{"formula": "rhombohedral BiFeO3", "case": "+2% biaxial strain in the (0001) plane", "observed": "unstrained BiFeO3 (R3c): volume = 12.48 Å³/atom (diffraction)", "xc": "MACE-MPA-0 (machine-learned potential)", "mean atomic volume [Å³/atom]": 13.5}
{"formula": "trigonal Zr2VCN2", "sg": "No. 164", "case": "on the lattice of Ti2VCN2", "xc": "PBE", "remark": "doubtful", "D(E) averaged from about 0.2 eV below to about 0.2 eV above E_F [states/eV per atom]": 0.335, "Drude plasma energy ħω_p averaged over directions [eV]": 4.878, "intraband plasma frequency ω_p (E ∥ ab) [eV]": 4.806, "Drude plasma energy ħω_p along the c axis [eV]": 5.018, "ρ_0λ averaged over transport directions [10⁻¹⁶ Ω m²]": 12.18, "in-plane ρ_0 × λ (⊥ c) [10⁻¹⁶ Ω m²]": 11.47}
{"formula": "hexagonal Nb4MnS8", "sg": "No. 194", "observed": "net moment = 0.323 μB/atom (at 2 K, by magnetometry, on a single crystal)", "xc": "r2SCAN", "remark": "not the ground state", "net magnetization [Bohr magnetons per atom]": 0.27}
{"formula": "tetragonal Ba2AlAsSe6", "sg": "No. 123", "xc": "PET-OMat-S (machine-learned potential)", "remark": "without LO-TO splitting", "highest optical phonon frequency at Γ [cm-1]": 233}
{"formula": "Ni7AuIn4", "sg": "P-6m2", "case": "at 16 GPa", "xc": "r2SCAN", "calculated energy band gap [eV]": 0.00}
{"formula": "rhombohedral CdSnF6", "sg": "No. 148", "case": "+1.5% biaxial strain in the (0001) plane", "xc": "PBE0", "calculated smallest direct gap [eV]": 6.703}
{"formula": "trigonal HfZr3N4", "sg": "No. 164", "case": "P-3m1 order with 12% unlike pairs", "xc": "PET-OMAD-S (machine-learned potential)", "energy difference ΔE with respect to the P-6m2 ordered configuration [meV per atom]": 1.489}
{"formula": "monoclinic K2Hg3Si2S8", "sg": "No. 5", "xc": "PET-OMat-S (machine-learned potential)", "mean atomic volume [Å³/atom]": 27.1}
{"formula": "rhombohedral Zn2SnSiO6", "sg": "No. 146", "xc": "LDA", "m_e* [mₑ]": 0.26}
{"formula": "orthorhombic KScHf2O6", "sg": "No. 38", "case": "at 5 GPa", "xc": "r2SCAN", "unit cell dimension a [angstrom]": 8.079, "b lattice parameter [angstrom]": 5.608, "c-axis lattice parameter [angstrom]": 5.831, "crystal density [g/cm3]": 6.750, "nearest-neighbor distance averaged over all atoms [angstrom]": 2.074, "smallest first-neighbour distance of scandium [angstrom]": 1.976}
{"formula": "TaSiC2", "sg": "P3m1", "case": "+3% biaxial strain in the (0001) plane", "xc": "PBEsol", "strain perpendicular to the (0001) plane [%]": -2.384}
{"formula": "orthorhombic KFeRuF6", "sg": "No. 74", "xc": "r2SCAN", "calculated k-mesh bandgap (can be wider than the actual bandgap, values under 0.1 eV given as 0) [eV]": 0.00}
{"formula": "tetragonal BaSrHf2O6", "sg": "No. 123", "case": "-2% biaxial strain in the (001) plane", "xc": "PBE", "remark": "doubtful", "hole effective mass (harmonic mean over directions) [mₑ]": 1.258, "energy relative to the unstrained structure [meV per atom]": 14.86}
{"formula": "tetragonal Na2Pb2Cl3I3", "sg": "No. 115", "case": "at 0.5 GPa", "xc": "LDA", "mean atomic volume [Å³/atom]": 37.6}
{"formula": "hexagonal Au2AlSn", "sg": "No. 187", "case": "-2.25% uniaxial strain along [0001]", "xc": "PET-OMat-S (machine-learned potential)", "lowest Γ-point phonon frequency excluding acoustic modes (imaginary reported as negative) [cm-1]": 36.30}
{"formula": "rhombohedral ScAlO3", "sg": "No. 161", "xc": "WC", "remark": "doubtful", "m_e* [mₑ]": 2.75}
{"formula": "Pb3CdS4", "sg": "Pmmm", "case": "+2% biaxial strain in the (001) plane, other dimensions held", "xc": "revPBE", "calculated smallest direct gap [eV]": 0.627}
{"formula": "CdTiSi2O7", "sg": "C2", "xc": "r2SCAN", "remark": "doubtful", "hole effective mass (harmonic mean over directions) [mₑ]": 2.774}
{"formula": "trigonal Sc3C2I", "sg": "No. 164", "xc": "r2SCAN", "E_f [eV atom⁻¹]": -0.93}
{"formula": "tetragonal Ba2BiNbO6", "sg": "No. 123", "xc": "SevenNet-l3i5 (machine-learned potential)", "modulus of rigidity (Hill average) [GPa]": 55.78, "VRH Young's modulus [GPa]": 142.3, "elastic tensor component C11 [GPa]": 229.0, "elastic tensor component C12 [GPa]": 51.22, "elastic tensor component C13 [GPa]": 49.08, "elastic tensor component C33 [GPa]": 197.0}
{"formula": "zincblende SiGe", "sg": "No. 216", "xc": "GFN1-xTB (tight binding)", "modulus of rigidity (Hill average) [GPa]": 39.02, "VRH Young's modulus [GPa]": 100.0, "elastic tensor component C11 [GPa]": 114.3, "elastic tensor component C12 [GPa]": 57.35, "elastic tensor component C44 [GPa]": 48.19}
{"formula": "rock-salt ZnO", "sg": "Fm-3m", "observed": "ZnO (P63mc): volume = 11.80 Å³/atom (diffraction)", "xc": "WC", "mean atomic volume [Å³/atom]": 9.7}
{"formula": "rhombohedral HfNbCN", "sg": "No. 160", "xc": "PET-OMat-S (machine-learned potential)", "mean atomic volume [Å³/atom]": 11.6}
{"formula": "rhombohedral Al2O3", "sg": "No. 160", "xc": "MACE-MPA-0 (machine-learned potential)", "E − E(R-3c) [meV per atom]": 93.28}
{"formula": "orthorhombic RuSe2", "sg": "No. 58", "case": "-1.6% uniaxial strain along [010]", "xc": "PBE0", "calculated smallest direct gap [eV]": 2.634}
{"formula": "orthorhombic Fe2MnPd3Ni2", "sg": "No. 38", "xc": "PET-OMat-S (machine-learned potential)", "remark": "not the ground state; without LO-TO splitting", "highest optical phonon frequency at Γ [cm-1]": 245}
{"formula": "Ca2BiTaO6", "sg": "P4/mmm", "case": "on the lattice of Sr2BiTaO6", "xc": "BLYP", "calculated energy band gap [eV]": 0.00}
{"formula": "monoclinic GeSiO4", "sg": "No. 3", "case": "-1.5% uniaxial strain along [001], other dimensions held", "xc": "PBEsol", "m_e* [mₑ]": 0.50}
{"formula": "monoclinic In2GaAlSe6", "sg": "No. 8", "xc": "PBE+D3(BJ)", "hole effective mass (harmonic mean over directions) [mₑ]": 0.584}
{"formula": "SrCaO2", "sg": "R-3m", "case": "-2.4% uniaxial strain along [0001]", "xc": "PBEsol", "hole effective mass (harmonic mean over directions) [mₑ]": 0.827}
{"formula": "CuAu-ordered AlGaAs2", "sg": "P-4m2", "xc": "PBEsol", "m_e* [mₑ]": 0.06}
{"formula": "CaLaScO4", "sg": "I4mm", "xc": "PBE", "remark": "doubtful", "hole effective mass (harmonic mean over directions) [mₑ]": 1.332}